{"formula": "Ge3Si", "sg": "R3m", "case": "neutral Si interstitial, 28-atom cell, Ge-rich", "xc": "PBEsol", "E_f [eV]": 3.26}
{"formula": "Al2Co", "sg": "#164", "xc": "PET-OMat-S (machine-learned potential)", "C44 [GPa]": 41.86}
{"formula": "Bi7Si", "sg": "#221", "xc": "r2SCAN", "remark": "doubtful: the cell and its end members may not have kept one structure", "mixing energy relative to Si and Bi in the Pm-3m structure [meV atom⁻¹]": 133.0}
{"formula": "GaMg2AgSe4", "sg": "#31", "xc": "r2SCAN", "formation enthalpy [eV/atom]": -1.00}
{"formula": "ScGe2SbTe5", "sg": "#156", "case": "Al_Ge (site 2 of 2), on 1 of 8 sublattice sites", "xc": "MACE-MPA-0 (machine-learned potential)", "remark": "doubtful: it includes the strain energy of another functional's geometry", "substitution energy [eV]": -0.16}
{"formula": "Ge3SSeTe", "sg": "#8", "case": "Bi_Ge (next to 3 Se and 3 Te), doped at 1 in 12, biaxially strained by -1.5% in the (11-20) plane", "xc": "LDA", "calculated energy of the lowest unoccupied state relative to the highest occupied state [eV]": 0.000}
{"formula": "MgHfB4", "sg": "Pmmm", "case": "Ag substituting for Mg, 1 in 4", "xc": "PBE", "remark": "doubtful: it includes the strain energy of another functional's geometry", "substitution energy [eV]": 2.19}
{"formula": "(010)-oriented hafnium titanate surface", "sg": "#18", "case": "5.1 Å thick film", "xc": "RPBE", "CBM depth below vacuum [eV]": 3.64}
{"formula": "aluminum", "sg": "#139", "experiment": "Al (Fm-3m): volume = 16.41 Å³/atom (diffraction)", "xc": "PBE", "average volume per atom [Å³/atom]": 16.5}
{"formula": "zinc selenide", "case": "film with its surfaces parallel to the (10-10) planes, thickness ≈ 10 Å, Te substituted for the outermost Se", "xc": "PBE+D3(BJ)", "ionization energy [eV]": 4.93}
{"formula": "PdPTe", "sg": "Cm", "case": "(010) surface, 9.1 Å film", "xc": "LDA", "average DOS within approximately ±0.2 eV of the Fermi level [states/eV per atom]": 0.446}
{"formula": "(11-20)-oriented alpha-zirconium surface", "case": "8.1 Å thick film", "xc": "PBE", "average DOS within approximately ±0.2 eV of the Fermi level [states/eV per atom]": 1.102}
{"formula": "Al3Co3TaTi", "sg": "#115", "xc": "LDA", "average DOS within approximately ±0.4 eV of the Fermi level [states/eV per atom]": 1.050, "maximum spin magnetic moment on a single atom [μB]": 0.005}
{"formula": "(11-20)-oriented wurtzite gallium antimonide surface", "case": "4.3 Å thick film", "xc": "PBEsol", "mean nearest-neighbour distance [Å]": 2.599, "film thickness t from the outermost nuclear positions [Å]": 2.717, "closest atom–atom distance [Å]": 2.599}
{"formula": "Hg", "sg": "Im-3m", "case": "(001) surface, 7.6 Å film", "xc": "r2SCAN+D3(BJ)", "remark": "doubtful: it includes the strain energy of another functional's geometry", "γ_surf [J/m²]": 0.42}
{"formula": "germanium dioxide", "case": "film with its surfaces parallel to the (101) planes, around 7 Å in thickness", "xc": "LAK", "ionization energy [eV]": 7.92}